Sr2PdPtP2 (space group Pc) / r²SCAN / average DOS within approximately ±0.4 eV of the Fermi level 0.414 states/eV per atom
MgCdCu (space group P4/nmm), on the lattice of MgAgCu / HSE / average DOS within approximately ±0.2 eV of the Fermi level 0.188 states/eV per atom
Cd7Sn3 (space group C2/m) / GGA-PBEsol / average DOS within approximately ±0.2 eV of the Fermi level 0.365 states/eV per atom
Lu2GeMoO8 (space group I-4) / HSE / D_calc 7.772 g/cm3 / average nearest-neighbor distance 1.859 Å / lattice constant a 5.035 Å / length of lattice vector c 10.90 Å / mean bond length between the Lu site and its 8 nearest neighbours 2.320 Å
BaSbO3 (space group R-3) / GW (G0W0@r2SCAN) / calculated band gap Eg 1.68 eV [measured: BaSbO3 (breathing-distorted cubic perovskite, Fm-3m): smallest direct gap = 2.54 eV (powder, 300 K, diffuse reflectance spectroscopy)]
ZnAl4Sb4S (space group R3m) / HSE / calculated band gap Eg 1.09 eV
Sc2InN3 (space group Immm), at 15 GPa / BEEF-vdW / V/N 11.3 Å3/atom
InAl3P4 (space group Pmm2) / HISS / V/N 21.4 Å3/atom
Ca6SeTeS4 (space group C2) / r2SCAN+D3(BJ)-ATM / formation energy -2.39 eV/atom
CH2P4 (space group P1) / rVV10 / D_calc 1.725 g/cm3 / average nearest-neighbor distance 1.568 Å / lattice constant a 4.090 Å / cell length b 6.137 Å / length of lattice vector c 6.246 Å / mean distance between the P site and its first-shell neighbors 1.975 Å
TaNb4 (space group R-3m) / MACE-MPA-0 (machine-learned potential) (remark: doubtful: it relaxed to a cell whose proportions differ from the given one's by over 8%) / bulk modulus 172 GPa
Sr2CaRuSe6 (space group I4/m) / HSE (remark: without LO-TO splitting) / ω_max(Γ) 270 cm^-1
YNiHgGe2 (space group I-4m2) / optB86b-vdW / calculated band gap Eg 0.00 eV
HfTaGaC (space group P-3m1) / PET-MAD-S 1.6 (machine-learned potential) / lowest ω_opt(Γ) (< 0 if imaginary) 59.23 cm^-1
Ta3Mo4 (space group R-3m) / PET-OMAD-S (machine-learned potential) / VRH shear modulus G 81.79 GPa / modulus of elasticity (Hill average) 219.1 GPa / second-order elastic constant C11 330.1 GPa / second-order elastic constant C12 170.1 GPa / second-order elastic constant C13 185.0 GPa / second-order elastic constant C33 306.4 GPa
Ni3Ag (space group Pm-3m), on the lattice of Ni3In / HSE / calculated band gap Eg 0.00 eV